Simulation summary

Ta₄CrFe₃ (space group I4/mmm, no. 139) by GAM -> net spin moment 0.37 μB per atom
CBr4N2S3 (space group Pna21), at 1 GPa by r2SCAN+D4 -> electron effective mass m* 5.06 m₀
Na2CuF4 (space group P21/c) by r²SCAN -> largest on-site spin moment 0.758 μB
Sc₅Ir₆Al (space group Immm, no. 71) by r2SCAN+SOC -> E_form -1.09 eV atom⁻¹
In₆AlAs₂P₅ (space group Cm, no. 8) by SevenNet-0 (machine-learned potential) -> mean atomic volume 26.3 Å3/atom
V₃Mn₄Si (space group R-3m, no. 166), [1-100] axis strained uniaxially by +2% by PBEsol -> c-axis lattice parameter 19.50 Å, mass per unit volume 7.350 g/cm³, average nearest-neighbour interatomic distance 2.416 Å, distance from vanadium to the closest atom in its first coordination shell 2.399 Å, maximum first-shell V–neighbour separation r_max 2.880 Å, avg. transverse strain ε_T -0.579 %
Hf₂Zn₃Si (space group Fmmm, no. 69) by HISS -> mean atomic volume 16.2 Å3/atom
Ag₂FeCuP₂O₈ (space group P-4, no. 81), [001] axis strained uniaxially by -1.5% by revPBE0 (remark: doubtful: it relaxed to a cell whose proportions differ from the given one's by over 8%) -> net spin moment 0.36 μB per atom
Co₃AlCu₂ (space group Amm2, no. 38) by EAM (force field) -> wavenumber of the lowest-lying optical phonon at the Brillouin zone centre (negative if imaginary) 137.5 cm-1
LiNbO3-type zinc metatitanate (space group R3c, no. 161) by PBEsol -> mean atomic volume 10.2 Å3/atom
TaNb₂W₄Cr (space group R-3m, no. 166) by GAM -> density of states within about 0.2 eV of the Fermi energy 0.613 states/eV per atom
CsSn₂Br₅ (space group I4/mcm, no. 140) by PBEsol -> hole effective mass m_h* harmonically averaged over directions 1.582 m₀
NaLi₂AcBi₂ (space group P-3m1, no. 164) by PET-OMat-S (machine-learned potential) -> mean atomic volume 27.7 Å3/atom
C49 hafnium digermanide, [100] axis strained uniaxially by +3% by PBEsol -> density of states within about 0.2 eV of the Fermi energy 0.278 states/eV per atom, strain-induced change in total energy 7.205 meV per atom, tension-positive uniaxial stress 4.530 GPa
NiPtO₄ (space group P-3m1, no. 164), [0001] axis strained uniaxially by -3% by optB88-vdW -> computed minimum direct band gap 0.589 eV
MnNi₃Se₂S₂ (space group Cmm2, no. 35) by PBEsol (remark: without LO-TO splitting) -> highest-frequency Γ mode without LO–TO splitting 427 cm-1
Ta₂Pb (space group I4/mmm, no. 139) by PBEsol -> E_form 0.30 eV atom⁻¹
ordered TiP₀.₅Sb₀.₅ (space group P6₃/mmc, no. 194), [11-20] axis strained uniaxially by -2% by optB88-vdW -> mean atomic volume 18.3 Å3/atom
silver perrhenate (AgReO₄) (space group I4₁cd, no. 110) by PBEsol -> E_form -1.26 eV atom⁻¹; vs expt.: AgReO4 (I41/a): formation enthalpy -176 kcal/mol, or -1.27 eV/atom (298 K)
Sc₃BiO (space group Pm-3m, no. 221), keeping the Sc₃InO lattice by LDA -> density of states within about 0.2 eV of the Fermi energy 1.059 states/eV per atom
Ti₂Mo₈AlNi (space group P-1, no. 2), at a pressure of 9 GPa by r²SCAN -> density of states within about 0.4 eV of the Fermi energy 0.890 states/eV per atom
TiCo (space group Pm-3m, no. 221), [111] axis strained uniaxially by -2.4% by PBEsol+SOC -> density of states within about 0.2 eV of the Fermi energy 1.182 states/eV per atom, largest absolute orbital contribution to an atom's magnetic moment 0.025 μB
germanium carbide (GeC) (space group P-4m2, no. 115) by GFN1-xTB (tight binding) -> mean atomic volume 13.2 Å3/atom
Ta₂Se₃ (space group P2₁/m, no. 11), [100] axis strained uniaxially by +1% by PBEsol -> density of states within about 0.2 eV of the Fermi energy 0.372 states/eV per atom, strain-induced change in total energy 0.662 meV per atom, tension-positive uniaxial stress 1.130 GPa
cadmium telluride (CdTe) (space group Pnma, no. 62) by optB88-vdW -> bulk modulus K 20 GPa; vs expt.: CdTe (4-coordinated): bulk modulus 42 GPa
ordered Sr₀.₅Ca₀.₅WO₄ (space group I-4, no. 82) by PBEsol (remark: doubtful) -> hole effective mass m_h* harmonically averaged over directions 2.234 m₀
MoCu₃RuNi₃ (space group Pmm2, no. 25) by vdW-DF-cx -> computed energy gap 0.00 eV
NbAg₄ (space group R-3m, no. 166) by PBEsol -> computed energy gap 0.00 eV
V₄GaC₂As (space group P-6m2, no. 187) by PBEsol -> mean atomic volume 11.6 Å3/atom
Ta₄InSnC₂ (space group P-6m2, no. 187) by HSEsol -> computed energy gap 0.00 eV
C₅H₃I₂N (space group Fmm2, no. 42), at a pressure of 3 GPa by rVV10 -> mean atomic volume 13.7 Å3/atom; vs expt.: C5H3I2N (Fmm2) at ambient pressure: volume 16.30 Å³/atom (148 K, diffraction)
BaSe₂O (space group P-42₁m, no. 113) by HSE06 -> E_form -1.11 eV atom⁻¹